Benchmark for Tl4V2O7 (P-3m1)

### Volume
| source | value | notes |
|---|---|---|
| PBE | 19.46 Å³/atom | calculated |
| PET-MAD-S 1.6 (machine-learned potential) | 18.36 Å³/atom | calculated |
| r2SCAN+rVV10 | 17.69 Å³/atom | calculated |
| SevenNet-0 (machine-learned potential) | 19.86 Å³/atom | calculated |
| r2SCAN+U | 18.28 Å³/atom | calculated |
| r2SCAN | 18.27 Å³/atom | calculated |
| PBE+U | 19.63 Å³/atom | calculated |
| HSE06 | 18.92 Å³/atom | calculated |
| experiment | 18.17 Å³/atom | 293 K, diffraction |

### Lattice constant c
| source | value | notes |
|---|---|---|
| PBE | 7.914 Å | calculated |
| PBE+U | 7.941 Å | calculated |
| experiment | 7.732 Å | 293 K, diffraction |

### Lattice constant a
| source | value | notes |
|---|---|---|
| PBE | 6.076 Å | calculated |
| PBE+U | 6.092 Å | calculated |
| experiment | 5.939 Å | 293 K, diffraction |